crystal; space group; system; theory; volume [Å³ per atom]; lab value
rhombohedral Hg3Cd2S3Se2; R-3m, rhombohedral; -; r2SCAN meta-GGA; 21.9; -
Ti2TaMo5; P42/mmc; -; r2SCAN meta-GGA; 15.9; -
CaTi2O5; P-1; -; r2SCAN meta-GGA; 12.4; -
monoclinic C10H4N4S4; P2_1/c, monoclinic; at 6 GPa; r2SCAN+rVV10; 10.3; C10H4N4S4 (P21/c) at ambient pressure: volume 13.06 Å³/atom (291 K, diffraction)
Pb2P2O5; Immm; -; r2SCAN meta-GGA; 19.5; -
trigonal Cd2SSe; P3m1, trigonal; -; PET-OMAD-S (machine-learned potential); 26.4; -
MgPd4O8; R-3m; -; DFT (PBEsol); 12.4; -
rhombohedral zirconium nitride Zr5N4; R-3m, rhombohedral; -; r2SCAN meta-GGA; 13.4; -